First-principles data

[HSE06@PBE] rhombohedral ordered GeS0.5Se0.5 (space group R-3m) (remark: doubtful: the step to a band edge, which was taken from another method's bands, may not hold here): calculated energy band gap = 0.00 eV; vs experiment: GeS0.5Se0.5 (alloy, Pnma): band gap = 1.28 eV (optical absorption)
[PBE] FeSi-type RuSi, +1.5% uniaxial strain along [001]: elastic strain energy = 1.470 meV per atom, longitudinal stress in uniaxial tension (+) or compression (−) = 2.472 GPa
[PBEsol] monoclinic ordered Ge0.5Si2.5N4 (space group Pm): effective mass of electrons = 0.47 m_e
[LDA] Ag2CuSn (space group P3m1), at 5 GPa: D(E) averaged from about 0.2 eV below to about 0.2 eV above EF = 0.304 states/eV per atom, ⟨vF⟩ = 9.676 10⁵ m/s
[PBE] rhombohedral Zr3Si3N8 (space group R3), -0.8% uniaxial strain along [0001]: unit cell dimension a = 9.321 angstrom, lattice constant c = 6.693 angstrom, ρ = 4.650 g cm⁻³, avg. NN distance rNN = 1.812 angstrom, shortest N nearest-neighbour distance = 1.712 angstrom, longest N–X distance (X = first-shell neighbor) = 1.983 angstrom
[MACE-MPA-0 (machine-learned potential)] cubic NiSi2 (space group Fm-3m): G_VRH = 49.88 GPa, Young's modulus (Voigt–Reuss–Hill average) = 135.8 GPa, elastic stiffness coefficient c11 = 219.7 GPa, elastic stiffness coefficient c12 = 135.8 GPa, elastic stiffness coefficient c44 = 56.02 GPa
[PBE] orthorhombic AlCaAgAs2 (space group Pmmm): ρ = 3.887 g cm⁻³, avg. NN distance rNN = 2.728 angstrom, unit cell dimension a = 3.931 angstrom, b-axis length = 4.908 angstrom, lattice constant c = 7.191 angstrom, mean Ag-site bond distance (CN = 4) = 2.717 angstrom
[rev-vdW-DF2] cubic BaInF3 (space group Pm-3m), on the lattice of LiBaF3: D(E) averaged from about 0.2 eV below to about 0.2 eV above EF = 0.669 states/eV per atom
[PBEsol] GaAlPAs (space group P3m1), -0.5% biaxial strain in the (0001) plane (remark: doubtful): mean clamped-ion dielectric constant = 10.40, static refractive index n(0) averaged over directions = 3.224
[PBE] monoclinic CdSiO3 (space group C2/m): volume = 11.2 Å3/atom; vs experiment: CdSiO3 (P21/c): volume = 12.62 Å³/atom (293 K, diffraction)
[PBE] orthorhombic NiCoGeSi (space group Pmn2_1), -0.75% uniaxial strain along [100]: D(E) averaged from about 0.2 eV below to about 0.2 eV above EF = 0.376 states/eV per atom
[r2SCAN] LiPdAl2 (space group Fm-3m): D(E) averaged from about 0.2 eV below to about 0.2 eV above EF = 0.213 states/eV per atom, ⟨vF⟩ = 11.23 10⁵ m/s
[LDA] tetragonal Sn2CGe (space group P-4m2): volume = 20.6 Å3/atom
[MACE-MPA-0 (machine-learned potential)] NaCd (space group Pmmn) (remark: doubtful: it relaxed to a cell whose proportions differ from the given one's by over 8%): volume = 26.5 Å3/atom
[LDA] orthorhombic Al2GaInSb4 (space group Pmm2): calculated energy band gap = 0.48 eV
[rev-vdW-DF2] AlNbBi2Cl2 (space group P2/m): volume = 26.1 Å3/atom
[rSCAN] trigonal Sc3C2Cl (space group P-3m1) (remark: doubtful): harmonic mean of the directional hole effective masses = 0.527 m_e
[PBEsol] rhombohedral GaAlIn2O6 (space group R3), +2% biaxial strain in the (0001) plane: elastic strain energy = 10.49 meV per atom, mean in-plane stress (negative in compression) = 7.996 GPa
[PBE] orthorhombic InCoHo (space group Pnma) (remark: 4f levels left out): calculated band gap on the k-point mesh, which may exceed the true gap (0 if below 0.1 eV) = 0.00 eV
[PBEsol] orthorhombic BiAg2Ni6Sb (space group Pmm2): formation energy = 0.21 eV atom⁻¹
[MEAM (force field)] rock-salt TiC (space group Fm-3m), +3% biaxial strain in the (111) plane: elastic strain energy = 25.38 meV per atom, mean in-plane stress (negative in compression) = 11.93 GPa
[PBEsol] WAu (space group Pm-3m) (remark: without LO-TO splitting): highest Γ-point phonon frequency = 103 cm-1
[PBE] rhombohedral Sn2ZnCdO6 (space group R3), +1% biaxial strain in the (0001) plane: volume = 12.9 Å3/atom
[PBEsol] rhombohedral GaBSb2 (space group R3m): formation energy = 0.30 eV atom⁻¹